Calculated properties

PBE0 predicts that tetragonal spinel LiZnNbO4 (P4322) has a cell volume per atom of 11 Å³/atom. In the lab, it shows a volume of 11.09 Å³/atom (diffraction).
PBEsol predicts that In2BP3O12 (#176) has a cell volume per atom of 13 Å³/atom. In the lab, it shows a volume of 12.42 Å³/atom (293 K, diffraction).
vdW-DF2 gives LaRu4P12 (Im-3) a cell volume per atom of 17 Å³/atom.
r²SCAN-L predicts that AlB2-type TaB2 has a cell volume per atom of 9 Å³/atom. In experiments on it, the volume is 8.93 Å³/atom (diffraction).
r2SCAN predicts that delafossite CuAlO2 (#166) has a cell volume per atom of 10 Å³/atom. When it is measured, the volume is 10.04 Å³/atom (diffraction).
vdW-DF3-opt2 predicts that In2Te3 (#44) has a cell volume per atom of 36 Å³/atom. In the lab, In2Te3 (F-43m) shows a volume of 35.18 Å³/atom (diffraction).
r²SCAN-L gives Na2CdGe2Se6 (#9) a cell volume per atom of 28 Å³/atom. Experimentally, it has a volume of 27.11 Å³/atom (296 K, diffraction).
optB88-vdW predicts that ErAu2 (#139) has a cell volume per atom of 21 Å³/atom. In the lab, it shows a volume of 19.94 Å³/atom (diffraction).
SCAN gives C40 TaSi2 a cell volume per atom of 14 Å³/atom. In the lab, it shows a volume of 14.47 Å³/atom (diffraction).
optB86b-vdW gives Sc5Sn3 (#193) a cell volume per atom of 23 Å³/atom. Experiment gives Sc5Sn3 (P63/mcm) a volume of 22.85 Å³/atom (diffraction).
HSEsol predicts that GdPdBi (#216) has a cell volume per atom of 25 Å³/atom.
HSE06 predicts that Li2Mo2O5(SeO3)2 (#31) has a cell volume per atom of 13 Å³/atom.
BEEF-vdW gives B2 TmAu a cell volume per atom of 23 Å³/atom. Experiment gives it a volume of 21.73 Å³/atom (diffraction).
PBE gives InF3 (R-3c) a cell volume per atom of 16 Å³/atom. Experimentally, it has a volume of 15.19 Å³/atom (diffraction).
HSEsol predicts that alpha-MnS has a cell volume per atom of 17 Å³/atom. When it is measured, the volume is 17.82 Å³/atom (diffraction).
r²SCAN0 gives chalcopyrite AgInS2 (I-42d) a cell volume per atom of 24 Å³/atom. Experimentally, it has a volume of 24.16 Å³/atom (diffraction).
r²SCANh predicts that δ′-LiAl3 has a cell volume per atom of 16 Å³/atom.
rev-vdW-DF2 gives CoSb3 (#204) a cell volume per atom of 23 Å³/atom. In the lab, CoSb3 (Im-3) shows a volume of 23.69 Å³/atom (diffraction).
PBE gives marcasite-type RuSb2 a cell volume per atom of 22 Å³/atom. Experiment gives RuSb2 (Pnnm) a volume of 21.05 Å³/atom (diffraction).
PBE0 predicts that HfAu3 (#59) has a cell volume per atom of 18 Å³/atom.
PBE+U gives NbFeSb (F-43m) a cell volume per atom of 18 Å³/atom.
revTPSS gives pyrite-type SiAs2 (Pa-3) a cell volume per atom of 18 Å³/atom. When SiAs2 (Pa-3) is measured, the volume is 18.21 Å³/atom (diffraction).
vdW-DF2 predicts that CsAg5Te3 (#136) has a cell volume per atom of 32 Å³/atom. When it is measured, the volume is 27.51 Å³/atom (diffraction).
HSE06+D3 predicts that defect chalcopyrite CdGa2S4 has a cell volume per atom of 22 Å³/atom. In experiments on it, the volume is 22.37 Å³/atom (diffraction).
BLYP predicts that Ni2MnGa (#225) has a cell volume per atom of 13 Å³/atom.
HSE06+D3 predicts that SrGeO3 (Pm-3m) has a cell volume per atom of 11 Å³/atom. In experiments on SrGeO3 (C2/c), the volume is 15.91 Å³/atom (293 K, diffraction).
r²SCANh predicts that CeS (Fm-3m) has a cell volume per atom of 24 Å³/atom. Measurements on CeS (Fm-3m) find a volume of 24.11 Å³/atom (diffraction).
LDA gives Ni (Fm-3m) a cell volume per atom of 10 Å³/atom. Experiment gives it a volume of 10.94 Å³/atom (293 K, diffraction).
r²SCAN+D3 predicts that cubic BAs has a cell volume per atom of 14 Å³/atom. Measurements on BAs (F-43m) find a volume of 13.63 Å³/atom (diffraction).
LDA gives tetragonal CsAuCl3 perovskite (I4/mmm) a cell volume per atom of 27 Å³/atom. In experiments on CsAuCl3 (I4/mmm), the volume is 30.49 Å³/atom (diffraction).
optB86b-vdW predicts that rocksalt SrTe has a cell volume per atom of 37 Å³/atom.
vdW-DF3-opt2 predicts that hcp Tl has a cell volume per atom of 30 Å³/atom. When it is measured, the volume is 28.57 Å³/atom (297 K, diffraction).